| Compound | Symmetry | System | Functional | Remark | Result | measured |
|---|---|---|---|---|---|---|
| kesterite-type SnZnCu2Se4 | - | +2.4% isotropic strain within the (001) plane | DFT (PBEsol) | - | calculated bandgap energy 0.00 eV | unstrained SnZnCu2Se4 (I-4): band gap 1.0 eV |
| scheelite WSrO4 | I41/a, #88 | - | DFT (PBE) | - | cell length a 5.487 angstrom; unit cell dimension c 12.13 angstrom; mass density 6.099 g/cm3; average nearest-neighbour interatomic distance 1.934 angstrom; distance from tungsten to the closest atom in its first coordination shell 1.798 angstrom; distance from W to its farthest first-shell neighbor 1.798 angstrom | a = 5.416, c = 11.95 Å (scheelite), density 6.35 g/cm³ (scheelite, calculated from X-ray cell) |
| ZnPbSSe | P4/mmm, #123 | at a pressure of 2 GPa | DFT (PBEsol) | - | density of electronic states g(E) within roughly 0.2 eV on either side of the Fermi level 0.213 states/eV per atom; average electron speed at the Fermi level 7.473 10⁵ m/s | - |
| ordered Ta0.5Nb0.5Si0.75Ge0.25 | Pm, #6 | - | DFT (PBEsol) | - | mean atomic volume 15.9 Å³ per atom | - |
| ordered In0.5Ga0.5As0.5Sb0.5 | Pmm2, #25 | -1.2% isotropic strain within the (001) plane | DFT (PBE) | without LO-TO splitting | top zone-centre optical mode 218 cm^-1 | - |
| KAlZr2O6 | Amm2 | started as Cm | r2SCAN meta-GGA | - | formation enthalpy -3.09 eV atom⁻¹ | - |
| V3MnLi2O8 | R3m, #160 | under a pressure of 2 GPa, starting symmetry R3m | AM05 | - | net magnetization 0.56 Bohr magnetons per atom | - |
| Ge3Si | R3m | -1.5% biaxial strain in the (0001) plane | Tersoff (force field) | - | min. optical phonon freq. at Γ (imag. as negative) 123.2 cm^-1 | - |
| Cu3IrTi4 | P4/mmm, #123 | - | DFT-LDA | - | density of electronic states g(E) within roughly 0.2 eV on either side of the Fermi level 1.165 states/eV per atom | - |
| ZrCl4 | P2/c, #13 | +0.75% isotropic strain within the (010) plane | PBE+D3(BJ) | - | mean atomic volume 27.8 Å³ per atom | unstrained ZrCl4 (P2/c): volume 27.82 Å³/atom (diffraction) |
| AlBAs2 | R3m | +3% uniaxial strain along [0001], other dimensions held | DFT-LDA | - | strain energy Es 11.27 meV per atom; applied uniaxial stress (σ > 0 for tension) 6.577 GPa | - |
| ZrTa3Ge4 | Pmm2 | - | DFT-LDA | doubtful: it includes the strain energy of another functional's geometry | formation enthalpy -0.26 eV atom⁻¹ | - |